DFT results

Mg2SnPbS2Se2 (space group Cm), +1% [001] uniaxial strain / r²SCAN / a-axis lattice constant 13.85 Å / b-axis length 3.957 Å / unit-cell edge length c 6.859 Å / ρ_calc 5.321 g cm⁻³ / average nearest-neighbor distance ⟨d_NN⟩ 2.691 Å / minimum first-shell coordination distance d_min of Pb 2.940 Å
RhPtCuAl (space group Pmmm) / AM05 / average DOS within approximately ±0.2 eV of the Fermi level 0.406 states/eV per atom / ⟨v_F⟩ 3.703 10⁵ m/s
B20 nickel monosilicide, -3% biaxial (001) strain at constant perpendicular cell length / HSE (remark: without LO-TO splitting) / maximum zone-center phonon frequency (no LO-TO splitting) 432 cm^-1; vs experiment: NiSi (Pnma): highest zone-centre phonon = 398 cm⁻¹ (film, Raman scattering at room temperature)
MgZrRhCu (space group F-43m) / GGA-PBEsol / B_0 134 GPa